Q: What does PBEsol give for In2AlN3 (P-3m1)?
A: The atomic volume is 11.1 Å³ per atom.

Task: estimate the LDA result for tetragonal WVC (I4̄m2, #119).
Answer: atomic volume 11.4 Å³ per atom

Q: What does MACE-MPA-0 (machine-learned potential) give for cubic MoAu₃ (Fm3̄m, #225) (remark: not the ground state)?
A: The atomic volume is 17.5 Å³ per atom.

Q: What does r2SCAN give for cubic TaTiMo₂ (Fm3̄m, #225)?
A: The atomic volume is 16.2 Å³ per atom.

Q: What does PET-OMat-S (machine-learned potential) give for trigonal GaBP₂ (P3m1, #156)?
A: The atomic volume is 16.0 Å³ per atom.

Q: What does LDA give for rhombohedral NaP₃ (R3̄m, #166)?
A: The atomic volume is 28.3 Å³ per atom.

Task: estimate the MACE-MPA-0 (machine-learned potential) result for ScInN2 (R-3m) (-1.2% biaxial strain in the (10-10) plane).
Answer: atomic volume 12.0 Å³ per atom

Q: What does PBE give for tetragonal CoCu₂Al (P4/mmm, #123)?
A: The atomic volume is 12.0 Å³ per atom.

Task: estimate the r2SCAN result for hexagonal ZrMoC₂ (P6̄m2, #187).
Answer: atomic volume 11.4 Å³ per atom

Q: What does PET-OMAD-S (machine-learned potential) give for tetragonal TiSi₂C₃ (I4̄m2, #119) (+0.5% equibiaxial strain in (001))?
A: The atomic volume is 11.3 Å³ per atom.

As measured, BaSn (Cmcm) has a volume of 38.53 Å³/atom (diffraction).
Q: What does PBEsol give for orthorhombic BaSn (Cmcm, #63)?
A: The atomic volume is 38.1 Å³ per atom.

In experiments on unstrained HfRh3 (Pm-3m), the volume is 14.96 Å³/atom (diffraction).
Task: estimate the PBEsol result for cubic HfRh₃ (Pm3̄m, #221) (-1.2% equibiaxial strain in (001)).
Answer: atomic volume 14.6 Å³ per atom

Q: What does rev-vdW-DF2 give for GaAlN2 (R3m) (+0.8% biaxial strain in the (0001) plane)?
A: The atomic volume is 11.2 Å³ per atom.

As measured, SrS (Fm-3m) has a volume of 27.26 Å³/atom (diffraction).
Q: What does rev-vdW-DF2 give for rock-salt SrS (Fm-3m)?
A: The atomic volume is 27.2 Å³ per atom.

Q: What does LDA give for rhombohedral double perovskite Ba₂BiTaO₆?
A: The atomic volume is 15.3 Å³ per atom.

Experimentally, Cs2TeCl6 (Fm-3m) has a volume of 31.69 Å³/atom (diffraction).
Q: What does LDA give for vacancy-ordered double perovskite Cs₂TeCl₆?
A: The atomic volume is 27.3 Å³ per atom.

Q: What does PBEsol give for cubic ordered In₀.₂₅Al₀.₇₅As (P4̄3m, #215)?
A: The atomic volume is 24.1 Å³ per atom.

Task: estimate the PET-OMat-S (machine-learned potential) result for rhombohedral NaN₃ (R3̄m, #166) (pressure: 6 GPa).
Answer: atomic volume 12.7 Å³ per atom

When ZrN (Fm-3m) is measured, the volume is 11.99 Å³/atom (diffraction).
Task: estimate the PBEsol result for rock salt ZrN (Fm3̄m, #225).
Answer: atomic volume 11.8 Å³ per atom

Q: What does TPSS give for half-Heusler TaFeSb?
A: The atomic volume is 17.2 Å³ per atom.

Task: estimate the PET-MAD-S 1.6 (machine-learned potential) result for tetragonal K₂PdF₄ (P4/mmm, #123).
Answer: atomic volume 18.1 Å³ per atom

Experimentally, unstrained Pt2Si (I4/mmm) has a volume of 15.49 Å³/atom (diffraction).
Task: estimate the PBE result for alpha-Pt₂Si (+2.25% [100] uniaxial strain).
Answer: atomic volume 15.9 Å³ per atom

Task: estimate the rigid-ion Morse (force field) result for rock salt BaO (Fm3̄m, #225) (pressure: 6 GPa).
Answer: atomic volume 19.1 Å³ per atom

When VP (P63/mmc) is measured, the volume is 13.62 Å³/atom (diffraction).
Q: What does PET-OMAD-S (machine-learned potential) give for NiAs-type VP?
A: The atomic volume is 12.9 Å³ per atom.